DFT results

Q: What does HSE06@PBE give for Ba2ZrSnO6 in P4/mmm (+3% biaxial strain in the (100) plane, other dimensions held)?
A: The theoretical band gap is 3.19 eV.
When unstrained BaZr0.5Sn0.5O3 (alloy, Pm-3m) is measured, the band gap is 4.2 eV (UV-vis diffuse reflectance at room temperature).

Q: What does HSE06 give for Al3P2As in Imm2, no. 44 (remark: doubtful: the step to a band edge, which was taken from another method's bands, may not hold here)?
A: The theoretical band gap is 2.18 eV.